Calculated properties

Crystal, Symmetry, System, observed, Theory, Calculated band-gap energy [eV]
Mg1 O1, -, "(110)-oriented film, ≈7 Å thick, Mg → Zn substitution at the outermost Mg sites", -, HSE06@PBE, 2.65
Cl1 Tl1, #225, -, "Cl1 Tl1 (CsCl structure, Pm-3m): band gap 3.25 eV (4.2 K, indirect, X6+ to R6-)", PBE0@PBE, 4.03
(11-20)-oriented Cd1 Pb3 S4 surface, #166, t_film = 6.1 Å, -, HSE06, 0.88
(001)-oriented monoclinic ZrO₂ surface, #14, t_film = 5.2 Å, bulk ZrO2 (P21/c): band gap 5.5 eV, PBE0@PBE, 6.64